Computed values

When a neutral Lu-site vacancy in Lu$_6$Ge$_4$O$_{17}$ (P2/c, No. 13) is calculated with DFT (r2SCAN), the ΔM$_{tot}$ per vacancy is 1 Bohr magnetons. When AgAlP$_2$S$_6$ (C2, No. 5) is calculated with r2SCAN+rVV10, the calculated band gap is 2.16 eV. We ran hybrid DFT (HSE06) on brannerite-type ThTi$_2$O$_6$ and found that its calculated band gap is 4.68 eV. When BaHgSe2 (Pmc21) is calculated with G0W0 with spin-orbit coupling, the calculated band gap is 1.79 eV. When it is measured, the band gap is 1.56 eV (optical diffuse reflectance spectroscopy). When CoGa$_2$O$_4$ (P4$_1$22, No. 91) is calculated with DFT (r2SCAN), the volume per atom is 10.2 A^3/atom. When Mn$_5$Co$_3$ (Cmmm, No. 65) is calculated with DFT (r2SCAN), the calculated density is 7.66 g cm⁻³, the energy relative to the most stable decomposition products is 53 meV per atom, the crystal binding energy relative to isolated atoms is 3.95 eV/atom and the density of states at the Fermi level is 0.25 per eV per atom. We ran r2SCAN+rVV10 on Ag$_8$Hg$_{16}$In$_7$MoSe$_{32}$ (P1, No. 1) and found that its volume per atom is 28.0 A^3/atom. When the (10-14) surface of Zr2CN (R-3m) is calculated with DFT (r2SCAN), the work function is 2.75 eV. We ran hybrid DFT (HSE06) on CdGaAsS (Pca2$_1$, No. 29) and found that its calculated band gap is 1.72 eV. We ran r2SCAN+U on Ca$_8$InCr$_7$F$_{40}$ (P$\bar{1}$, No. 2) and found that its calculated density is 3.22 g cm⁻³ and its energy relative to the most stable decomposition products is 13 meV per atom. We ran DFT (r2SCAN) on HeZr$_3$Ni$_6$Si$_6$ (P$\bar{1}$, No. 2) (no spin) and found that its formation energy per atom is -0.55 eV/atom. We ran HSEsol on Ba$_4$Ga$_6$O$_{13}$ (Iba2, No. 45) and found that its formation energy per atom is -2.33 eV/atom. We ran r2SCAN+rVV10 on Sr$_3$CdO$_4$ (Cmmm, No. 65) and found that its volume per atom is 15.8 A^3/atom. We ran the study of doping limits (r2SCAN, against HSE06's band edges) on wolframite-type ScTaO4 (P2/c) and found that its p-type dopability limit above the valence band edge is 2.07 eV and its E$_{CBM}$ − E$_{pin}$ for n-type doping is 0.71 eV. When interstitial Zn in Al2Si2O7 (C2/c) is calculated with r2SCAN, against HSE06's band edges, the donor transition level below the conduction band minimum is 2.54 eV, the acceptor ionization energy is 5.81 eV and the deepest defect level measured from the nearest band edge is 2.54 eV. We ran DFT (r2SCAN) on a neutral W vacancy in inverse trirutile Cr2WO6 (P42/mnm) and found that its ΔM$_{tot}$ per vacancy is 0.00 Bohr magnetons. We ran DFT (PBEsol) on YIr2Si2 (I4/mmm) and found that its formation energy per atom is -1.13 eV/atom. We ran DFT (r2SCAN) on a neutral O-site vacancy in KCuO$_2$ (Cmcm, No. 63) (O-rich) and found that its formation energy E$_f$ is 2.27 eV. We ran hybrid DFT (HSE06) on Li$_2$MgTiO$_4$ (I$\bar{4}$2m, No. 121) and found that its calculated direct gap E$_g$^dir is 6.82 eV, its calculated density is 2.80 g cm⁻³ and its energy relative to the most stable decomposition products is 59 meV per atom. We ran r2SCAN+rVV10 on Sr$_4$Ti$_3$O$_{10}$ (I4/mmm, No. 139) and found that its elastic shear modulus is 102 GPa and its Young's modulus E is 253 GPa. We ran hybrid DFT (HSE06) on Ba$_2$OTe (P4/nmm, No. 129) and found that its calculated direct gap E$_g$^dir is 2.65 eV and its calculated fundamental gap including spin–orbit effects is 2.40 eV. Experimentally, Ba2OTe (P4/nmm) has an optical gap of 3.0 eV (approximate value) and a band gap of 2.93 eV (single crystal, optical absorption edge). When the (210) surface of orthorhombic ZnSiN$_2$ is calculated with DFT (r2SCAN) (remark: may be polar), the surface energy is 2.31 J/m^2. We ran r2SCAN+rVV10 on the (001) surface of Cs$_2$GeO$_2$ (P$\bar{1}$, No. 2) and found that its surface energy is 0.34 J/m^2. When V$_2$Mo$_2$O$_{11}$ (R$\bar{3}$m, No. 166) is calculated with DFT (r2SCAN), the calculated density is 3.71 g cm⁻³, the energy relative to the most stable decomposition products is 106 meV per atom and the crystal binding energy relative to isolated atoms is 5.61 eV/atom.